Calculations on the (010) surface of AlBN₂ (Pmc2₁, orthorhombic) (slab thickness = 15.0 Å) with TPSS yield a calculated smallest direct gap of 2.238 eV. Calculations on a free-standing 2D crystal of MoS₄Se₂W₂ (Cm, monoclinic) (1 monolayer) with PBE+D3(BJ) yield a mean distance to the nearest neighbour of 2.433 Å, a height between the outermost atoms of 3.320 Å, a lattice constant a of 3.197 Å and a lattice constant b of 16.61 Å. Calculations on the (001) surface of Fe (Fm3̄m, cubic) (slab thickness = 20.5 Å) with PBEsol (remark: doubtful) yield a work function of 5.06 eV. In the lab, Fe (Im-3m) shows a work function of 4.67 eV ((001) face). With PBE, we obtain for HfMoN₂ (P6̄m2, hexagonal) (remark: without LO-TO splitting) a highest zone-center phonon frequency of 520 cm-1. With SevenNet-l3i5 (machine-learned potential), we obtain for Al₃CuIr (P3m1, trigonal) (remark: without LO-TO splitting) a highest zone-center phonon frequency of 349 cm-1. Calculations on YNi2B2C (I4/mmm) with PBEsol yield a density of states within about 0.2 eV of the Fermi level of 0.478 states/eV per atom. Calculations on the point defect C_N (site 1 of 2) in β-Ge₃N₄ (6.25% C-doped) with PBEsol yield a calculated widest gap near the Fermi level of 1.137 eV and a calculated gap between filled and empty levels of 0.513 eV. Calculations on a (0001) film of InAl3 (about 8 Å thick, with Cd for the outermost In) with PBE (remark: doubtful) yield a work function of 3.88 eV. Calculations on the (112̄0) surface of AlAsGaN (P3m1, trigonal) (slab thickness = 7.2 Å) with PET-OMAD-S (machine-learned potential) yield a surface energy of 0.19 J/m2. With PBE, we obtain for the point defect B_N (next to 4 Hf and 2 Ti) in HfN₃Ti₂ (I4/mmm, tetragonal) (on 1 of 15 sublattice sites) (remark: doubtful: it includes the strain energy of another functional's geometry) a substitution energy of 2.93 eV. Calculations on the (110) surface of TaTe₄ (P4/mcc, tetragonal) (slab thickness = 18.8 Å) with PBEsol (remark: doubtful: it includes the strain energy of another functional's geometry) yield a surface energy of 0.28 J/m2. Calculations on the (010) surface of Al₂AsGa₂P₂Sb (Cm, monoclinic) (slab thickness = 10.0 Å) with CHGNet 0.3.0+D3(BJ) (machine-learned potential) yield a surface energy of 0.62 J/m2. With PBE, we obtain for a (100) slab of O₂Ti (roughly 9 Å in thickness, outermost O sites occupied by Te) a mean distance to the nearest neighbour of 2.048 Å, a height between the outermost atoms of 10.98 Å and a distance from a replaced site to the nearest atom of the rest of the film of 2.763 Å. With optB88-vdW, we obtain for the point defect Bi_Te (site 3 of 3) in S₃Sb₄Te₃ (P1, triclinic) (on 1 of 9 sublattice sites) (remark: doubtful: it includes the strain energy of another functional's geometry) a substitution energy of 0.61 eV. With BLYP, we obtain for the (112̄0) surface of F₃Rh (R3̄c, rhombohedral) (slab thickness = 4.9 Å) an electron affinity of 6.46 eV. Calculations on Mo₃S₂Te₆V (Pmm2, orthorhombic) with LDA yield a shear modulus (Hill average) of 27.26 GPa, a Young's modulus (Hill average) of 68.12 GPa and a Poisson's ratio (Hill average) of 0.249. With PBE, we obtain for the neutral point defect P_Al in B3 AlP (in the phosphorus-rich limit, using a cell of 54 atoms) (remark: doubtful: it includes the strain energy of another functional's geometry) a formation energy of 1.69 eV. With HSE03, we obtain for the (112̄0) surface of AlInO₄Zn (R3m, rhombohedral) (slab thickness = 6.6 Å) an electron affinity of 4.07 eV. With PBE, we obtain for the point defect P_Se (site 1 of 2) in Pt₂SSe₂Te (Pm, monoclinic) (on 1 of 8 sublattice sites) (remark: doubtful: it includes the strain energy of another functional's geometry) a substitution energy of 0.34 eV. With PBE, we obtain for the (100) surface of FePd₃ (Pmmn, orthorhombic) (slab thickness = 8.9 Å) a density of states within about 0.2 eV of the Fermi level of 0.839 states/eV per atom, a spin polarisation near the Fermi level of -50.82 % and a largest spin moment on one atom of 3.369 μB. Calculations on the neutral point defect Vac_Co (next to 8 Co and 4 Mo) in Co₆MoTa (P4/mmm, tetragonal) (32-atom host supercell, chemical potentials taken from the elemental phases) with PET-OMat-S (machine-learned potential) yield a formation energy of 2.20 eV. Calculations on the (100) surface of Al₂InSb₃ (I4̄m2, tetragonal) (slab thickness = 4.4 Å) with r²SCAN+D4 yield an ionization energy of 5.18 eV. With PBEsol, we obtain for CsF₆RbSn (P3m1, trigonal) (remark: doubtful) a hole mass (harmonic mean over directions) of 8.160 m_e. Calculations on GaIn₅P₆ (P3m1, trigonal) with PBE yield a shear modulus (Hill average) of 33.16 GPa, a Young's modulus (Hill average) of 84.29 GPa, an elastic constant C11 of 110.8 GPa and an elastic constant C12 of 38.84 GPa. With LDA, we obtain for the (112̄0) surface of HgTe₂Zn (R3m, rhombohedral) (slab thickness = 8.8 Å) a calculated smallest direct gap of 1.077 eV. With r²SCAN, we obtain for the (001) surface of rock-salt HfN (Fm-3m) (11.3 Å film) a density of states within about 0.2 eV of the Fermi level of 0.305 states/eV per atom. Calculations on a neutral Nb vacancy in TaNbC2 (P-6m2) (32-atom cell) with PBEsol yield a mean outward shift of the defect site's first shell of neighbours of 0.035 Å and a largest shift of a host atom of 0.100 Å. Calculations on the neutral point defect Ge_Se (site 2 of 3) in CuGeLa₃Se₇ (P6₃, hexagonal) (supercell size: 24 atoms) with vdW-DF-C09 (remark: doubtful: the moment doesn't fit the electron count, so bands are partly filled on this k-mesh) yield a net spin moment of the cell of 1.333 μB and a largest spin moment on one atom of 0.499 μB. Calculations on a free-standing 2D crystal of CdCl₄Zn (C2/m, monoclinic) (1 monolayer) with LDA yield an electron affinity of 4.03 eV. With PBE, we obtain for InTe (Fm-3m) a lattice constant a of 6.288 Å. In experiments on it, a = 6.16 Å (NaCl type, made at high pressure and temperature). With LDA, we obtain for the point defect Al_Cd in CdIn₂Se₄ (P4̄2m, tetragonal) (+1% biaxial strain in the (001) plane, 1/4 doping) a calculated widest gap near the Fermi level of 0.686 eV and a calculated gap between filled and empty levels of 0.000 eV. Experimentally, undoped CdIn2Se4 (P-42m) has a band gap of 1.55 eV (photocurrent spectral response in a photoelectrochemical cell). With LAK, we obtain for the neutral point defect Vac_In in AsGaInSb (P3m1, trigonal) (36-atom host supercell, chemical potentials taken from the elemental phases) (remark: doubtful: it includes the strain energy of another functional's geometry) a formation energy of 3.52 eV.